Simulation summary

formula, symmetry, system, functional, result, experiment
AlIn5N6, "P3m1, trigonal", "substitutional carbon on the nitrogen site (C_{N}) (site 1 of 6), 1/18 substitution", DFT (r2SCAN), energy of substitution 3.24 eV, -
Na2Sn5Bi, I4/mmm, -, MACE-MPA-0 (machine-learned potential), elastic-constant Debye temperature T_D 156.5 K, -
Zn2SSe, R3m, -, hybrid DFT (HSE06), theoretical bandgap energy 2.48 eV, -
L21 AlRu2Ti (110), -, 4.3 Å thick film, DFT-PBEsol, workfunction 4.70 eV, -
TaN (tantalum mononitride), "I41md, tetragonal", -, DFT-PBE, V/N 10.9 Å³/atom, TaN (P6/mmm): volume = 11.31 Å³/atom (diffraction)
LiSi2N3, Cmc21, "Sb substituting for Si, 1 in 12", DFT-PBE, unit-cell edge length a 9.394 Å; lattice parameter b 5.369 Å; c lattice constant 4.893 Å; mean dopant–neighbour distance over the 4 closest atoms 2.082 Å; relative change in volume per atom 3.932 %, -
LaLi4Rb (11-20), "P6/mmm, hexagonal", 7.8 Å thick film, DFT-PBE, workfunction 2.68 eV, -
monoclinic dilithium carbonate (001), -, 5.8 Å thick film, DFT-PBEsol, VBM depth below vacuum 5.77 eV, -